DFT results

SevenNet-0 (machine-learned potential) gives LiBeAs (P4/nmm) (+1.5% biaxial strain in the (110) plane) a volume of 14.7 Å³/atom. Experimentally, unstrained LiBeAs (P4/nmm) has a volume of 14.57 Å³/atom (diffraction).